Formula  Symmetry  Theory  Cell volume per atom [Å^3/atom]  observed
CsCuBr₃  #20  r²SCAN+rVV10  30  volume 30.98 Å³/atom (diffraction)